DFT results

At the MACE-MPA-0 (machine-learned potential) level, NbNi4Ru2Ta in Pmm2, no. 25 shows an atomic volume of 13.3 Å3/atom. According to LDA, MoCuAl2 in P4/mmm (-2.4% biaxial strain in the (100) plane) has an atomic volume of 13.2 Å3/atom. At the SevenNet-l3i5+D3(BJ) (machine-learned potential) level, Cd3SSe2 in P3m1, no. 156 (+2.4% uniaxial strain parallel to [0001]) shows an atomic volume of 27.8 Å3/atom. According to r²SCAN, C4Cr2NbTa in R-3m, no. 166 (R-3m-ordered, unlike-pair fraction 40%) has an atomic volume of 10.2 Å3/atom. According to HSE06+D3(BJ), Hf2VS2Se4 in P-3m1 (-0.8% uniaxial strain along [0001]) has an atomic volume of 21.3 Å3/atom. According to PET-OMat-S (machine-learned potential), SSc6SeTe in Cm, no. 8 has an atomic volume of 21.6 Å3/atom. According to mBEEF, BiMgSSe in R3m, no. 160 has an atomic volume of 23.1 Å3/atom. At the MACE-MPA-0 (machine-learned potential) level, B6CrNb2 in P6/mmm, no. 191 shows an atomic volume of 8.9 Å3/atom. At the PBEsol level, Bi2Se3 in P31c (-1% biaxial strain in the (10-10) plane) shows an atomic volume of 28.3 Å3/atom. Experimentally, unstrained Bi2Se3 (R-3m) has a volume of 28.38 Å³/atom (diffraction). According to PET-OMat-S (machine-learned potential), SnGe3 in R3m (at 0.5 GPa) has an atomic volume of 26.8 Å3/atom. At the PBEsol level, La2NaSe3 in P-3m1, no. 164 shows an atomic volume of 27.4 Å3/atom. According to rev-vdW-DF2, MoSe4Te2W2 in P3m1, no. 156 ((0001)-plane biaxial strain: -0.75%) has an atomic volume of 22.5 Å3/atom. According to MACE-MPA-0 (machine-learned potential), GeSc2Te in P3m1, no. 156 (P3m1-ordered, unlike-pair fraction 38%) has an atomic volume of 23.8 Å3/atom. At the PBEsol level, HfK2PbSe4 in P2/m, no. 10 shows an atomic volume of 28.1 Å3/atom. According to MACE-MPA-0 (machine-learned potential), GeSi5 in C222, no. 21 ((001)-plane biaxial strain: +3%) has an atomic volume of 21.5 Å3/atom. At the HSE06 level, O2SeSm2 in P-3m1, no. 164 shows an atomic volume of 18.5 Å3/atom. When it is measured, the volume is 18.36 Å³/atom (diffraction). At the r²SCAN level, As3GaIn2 in C2/m, no. 12 ((001)-plane biaxial strain: +2%) shows an atomic volume of 23.4 Å3/atom. According to r²SCAN, CuV2O6 in P-1 (-1.6% biaxial strain in the (001) plane) has an atomic volume of 11.8 Å3/atom. At the PBEsol level, La2LuO9Y3 in P3m1, no. 156 ((10-10)-plane biaxial strain: -0.8%) shows an atomic volume of 14.0 Å3/atom. According to PET-MAD-S 1.6 (machine-learned potential), Pt3Zr2 in I4/mmm, no. 139 has an atomic volume of 18.1 Å3/atom. At the rev-vdW-DF2 level, NbMo2S3Se3 in P3m1 (+1% uniaxial strain along [1-100]) shows an atomic volume of 19.6 Å3/atom. At the SevenNet-0 (machine-learned potential) level, Ru4SiGe in Pmn21 shows an atomic volume of 13.8 Å3/atom. At the HSE06 level, CoTa7 in Im-3m, no. 229 shows an atomic volume of 17.0 Å3/atom. At the PBEsol level, AgC2N3 (silver(I) dicyanamide) in Pnma, no. 62 shows an atomic volume of 15.0 Å3/atom. When AgC2N3 (Pnma) is measured, the volume is 14.53 Å³/atom (diffraction). At the MS0 level, N4SiY2Zn in I-42m, no. 121 shows an atomic volume of 14.1 Å3/atom. According to PET-OMat-S (machine-learned potential), epsilon-iron monosilicide (at 4 GPa) has an atomic volume of 10.8 Å3/atom. At the r²SCAN level, Ge3Se4 in C2/m, no. 12 ((010)-plane biaxial strain: +1.6%) shows an atomic volume of 23.5 Å3/atom. At the r²SCAN+D3(BJ)-ATM level, TaAs (tantalum monoarsenide) in I41md, no. 109 (+2% uniaxial strain parallel to [100]) shows an atomic volume of 17.3 Å3/atom. According to HISS, CuNiP2Sr2 in P-6m2, no. 187 has an atomic volume of 20.2 Å3/atom. According to EAM (force field), Ag2Al5Cu in Cmmm, no. 65 ((010)-plane biaxial strain: -1.5%) has an atomic volume of 16.0 Å3/atom. According to MACE-MPA-0 (machine-learned potential), Zr2FeNi9 in P4/mmm has an atomic volume of 12.6 Å3/atom. At the SCAN+rVV10 level, GeSi10Sn3 in R3m, no. 160 shows an atomic volume of 22.9 Å3/atom.